revPBE predicts that EuB6 in Pm-3m (remark: doubtful) has a N(E) within ~0.2 eV of E_F of 0.332 states/eV per atom and a spin polarisation near the Fermi level of 85.10 %.

GGA-PBEsol gives L12 triiron aluminide in Pm-3m a formation enthalpy of -0.18 eV atom⁻¹. As measured, Fe3Al (Fm-3m) has a formation enthalpy of -78 kJ/mol (assessed experimental data).

LDA predicts that 4H-barium ruthenium trioxide (remark: doubtful) has a N(E) within ~0.4 eV of E_F of 0.601 states/eV per atom.

r²SCAN predicts that LuBa2Cu3O6 (lutetium barium copper oxide) in P4/mmm has an a-axis lattice constant of 3.823 Å, a c-axis lattice parameter of 11.93 Å, a volumetric mass density of 7.013 g/cc, a ⟨d_NN⟩ of 2.065 Å, a shortest center-to-vertex distance in the Ba coordination polyhedron of 2.756 Å and a longest Ba–neighbour distance in the first coordination sphere of 2.941 Å. In experiments on it, a = 3.84, c = 11.841 Å (diffraction).

GGA-PBEsol predicts that HfZr3C3N in R3m (+1.6% biaxial strain in the (11-20) plane, other dimensions held) has a ⟨d_NN⟩ of 2.305 Å, a shortest center-to-vertex distance in the N coordination polyhedron of 2.329 Å and a longest N–neighbour distance in the first coordination sphere of 2.390 Å.

HSE gives WHfO4 (tungsten hafnium oxide) in Pnc2 a calculated band-gap energy of 0.00 eV.

GGA-PBEsol predicts that SbGa2Al3N6 in Cm (remark: doubtful: the cells may differ in a second way, such as a distortion that only some of them made, so their differences needn't come from the stated change) has a volumetric mass density of 4.942 g/cc, a ⟨d_NN⟩ of 1.921 Å, an a-axis lattice constant of 5.600 Å, a length of lattice vector b of 9.672 Å, a c-axis lattice parameter of 5.288 Å and a conventional unit cell angle β of 90.23 °.

LDA predicts that SnWSe4 (tin tungsten selenide) in P2/m has a N(E) within ~0.2 eV of E_F of 0.401 states/eV per atom.

AM05 gives ordered AlSb0.25P0.75 in P-43m ([001] axis strained uniaxially by -1%) a lowest optical-branch frequency at the BZ center (negative for an imaginary mode) of 96.73 cm-1.

GGA-PBEsol predicts that IrAu3N (iridium gold nitride) in Pm-3m has a volumetric mass density of 17.80 g/cc, a ⟨d_NN⟩ of 2.277 Å, an a-axis lattice constant of 4.205 Å and a mean bond length between the Au site and its 2 nearest neighbours of 2.103 Å.

GGA-PBE predicts that Ag2PdPbO4 (silver palladium lead oxide) in I-4m2 (4.5 GPa) has a N(E) within ~0.2 eV of E_F of 0.457 states/eV per atom.

GGA-PBE predicts that ZnPbSe2 (zinc lead selenide) in P4mm (remark: doubtful: it includes the strain energy of another functional's geometry) has a formation enthalpy of -0.31 eV atom⁻¹.

GGA-PBE gives In3AlO6 in R3 a V/N of 11.9 Å³ per atom.

r²SCAN gives intermetallic RhNiAl2 in P4/mmm a V/N of 12.5 Å³ per atom.

MACE-MPA-0+D3(BJ) (machine-learned potential) gives AlB3N4 in Imm2 (4.5 GPa) a V/N of 8.8 Å³ per atom.

RPBE gives Nb4VC5 (niobium vanadium carbide) in R-3m (+1% (11-20) biaxial strain) a N(E) within ~0.2 eV of E_F of 0.429 states/eV per atom.

PBE+D3(BJ) gives TiVS4 (titanium vanadium sulfide) in P-3m1 a formation enthalpy of -1.18 eV atom⁻¹.

LDA gives intermetallic YGa2 in P6/mmm ([0001] axis strained uniaxially by -3%) (remark: without LO-TO splitting) a highest phonon wavenumber at q = 0 (without LO–TO splitting) of 277 cm-1.

GFN1-xTB (tight binding) gives ordered In0.5Ga0.5N in Pna2_1 a relative energy vs. the P-6m2 polymorph of -242.2 meV per atom.

r²SCAN gives B2 MgSc in Pm-3m ([110] axis strained uniaxially by -2%) a volumetric mass density of 2.491 g/cc, a ⟨d_NN⟩ of 3.094 Å, a shortest center-to-vertex distance in the Sc coordination polyhedron of 3.094 Å, a longest Sc–neighbour distance in the first coordination sphere of 3.121 Å and a mean transverse normal strain of 0.582 %.

GGA-PBEsol predicts that ordered Ta0.75Nb0.25NO in Cm (-2% (100) biaxial strain) has a CBM effective mass of 0.82 m₀.

GGA-PBE gives Zn4SSeTe2 in R3m a calculated band-gap energy of 0.38 eV.

GGA-PBE gives intermetallic FeCoPt2 in I-4m2 (at the lattice parameters of FeCoNi2) a Drude plasma frequency for light polarized along c of 5.867 eV, a bulk resistivity × MFP, directional mean of 6.199 10⁻¹⁶ Ω m², a ρλ perpendicular to the c-axis of 6.662 10⁻¹⁶ Ω m² and an out-of-plane (c-axis) ρλ product of 5.441 10⁻¹⁶ Ω m².

r²SCAN gives RbKFeO2 in P212121 a calculated band gap on the k-point mesh, which may exceed the true gap (0 if below 0.1 eV) of 1.40 eV.

PBE+U gives Ti2CO6 in C222 a V/N of 15.8 Å³ per atom.

SevenNet-l3i5 (machine-learned potential) gives Ti2PtNiSi2 in Pmn21 (+0.75% biaxial strain in the (010) plane) a V/N of 14.3 Å³ per atom.

GGA-PBE predicts that YOH in Fddd has a V/N of 14.2 Å³ per atom.

GGA-PBEsol predicts that Li5SbO5 in C2/m ([001] axis strained uniaxially by -1.5%) has an a-axis lattice constant of 9.678 Å, a length of lattice vector b of 4.034 Å, a c-axis lattice parameter of 5.718 Å, a volumetric mass density of 3.706 g/cc, a ⟨d_NN⟩ of 1.958 Å and a shortest center-to-vertex distance in the Li coordination polyhedron of 1.926 Å. When Li5SbO5 (C2/m) is measured, a = 9.724, b = 3.984, c = 5.792 Å (powder neutron diffraction, on the paper's own axes).

rigid-ion Morse (force field) predicts that zirconium orthogermanate (ZrGeO4) in P4/mmm (remark: without LO-TO splitting) has a highest phonon wavenumber at q = 0 (without LO–TO splitting) of 958 cm-1. When ZrGeO4 (I41/a) is measured, the highest zone-centre phonon is 802 cm⁻¹ (powder, Raman spectroscopy).

PET-MAD-S 1.6 (machine-learned potential) gives Mg2MoAs2F in P-6m2 a K_0 of 76 GPa.

LAK predicts that HfTi2IrSi4 (hafnium titanium iridium silicide) in Pm (-3% (001) biaxial strain) has a N(E) within ~0.2 eV of E_F of 0.422 states/eV per atom.

GGA-PBE predicts that Ga3ScO6 (gallium scandium oxide) in Cm (remark: doubtful: it includes the strain energy of another functional's geometry) has a formation enthalpy of -2.15 eV atom⁻¹.